Simulation summary

1. beta-NaFeO2-type ZnGeN2: GGA-PBE electron band mass 0.17 m0
2. ordered Ga0.5Al0.5As0.5Sb0.5 [#25], -3% equibiaxial strain in (001): DFT-LDA V/N 24.3 Å^3/atom
3. BeTe3 [P-421m]: GGA-PBEsol formation energy from the elements 0.21 eV per atom
4. rock-salt CaSe: MS2 theoretical band gap 2.53 eV [measured: band gap = 3.85 eV (NaCl structure, 2 K, indirect, X-Gamma)]
5. W3Mo [R-3m], +1.2% biaxial strain in the (11-20) plane: r²SCAN V/N 16.1 Å^3/atom
6. ScGaAlInO6 [#146], under uniaxial strain of +0.75% in the [0001] direction: DFT-LDA V/N 10.3 Å^3/atom
7. CsCd4As3 [#166]: r²SCAN ρ 5.913 g/cm³, average distance from each atom to its closest neighbor 2.813 angstrom, lattice parameter along the a axis 4.516 angstrom, c 38.50 angstrom, ⟨d⟩ from the Cs site to its 12 NNs 3.912 angstrom
8. LuOI [P4/nmm], -2% biaxial strain in the (001) plane: PBE+D3(BJ) strain energy 9.906 meV atom⁻¹, ⟨σ∥⟩ (tension positive) -3.536 GPa
9. SnBiSbS4 [#119], P = 2 GPa: GGA-PBE theoretical band gap 0.00 eV
10. CsCdF3 [#221], fixed CsPbF3 cell: LAK theoretical band gap 3.50 eV
11. gamma-Cu3Sn [#225], P = 3 GPa: WC Fermi velocity averaged over the Fermi surface 12.48 10⁵ m/s
12. 3R-MoTe2: PBE0+SOC theoretical band gap 1.76 eV [measured: MoTe2 (2H, P63/mmc): band gap = 1.0 eV (bulk, indirect)]
13. Gd2CuO4 [#139], under uniaxial strain of -1% in the [110] direction: GGA-PBEsol magnetic moment 2.00 Bohr magnetons per atom
14. CsCl-type VRu: GGA-PBEsol V/N 13.1 Å^3/atom [measured: volume = 13.50 Å³/atom (diffraction)]
15. ordered PbS0.5Se0.5 [#123]: GGA-PBEsol lattice parameter along the a axis 4.247 angstrom, c 6.002 angstrom, ρ 8.057 g/cm³, average distance from each atom to its closest neighbor 3.001 angstrom, minimum distance from S to its nearest neighbors 3.001 angstrom, longest S bond length in the first coordination shell 3.003 angstrom
16. ordered In0.5Ga0.5Se [#186], -1.5% biaxial strain parallel to (0001), zero out-of-plane strain: PBE+D3(BJ) (remark: without LO-TO splitting) ω_max(Γ) 277 cm⁻¹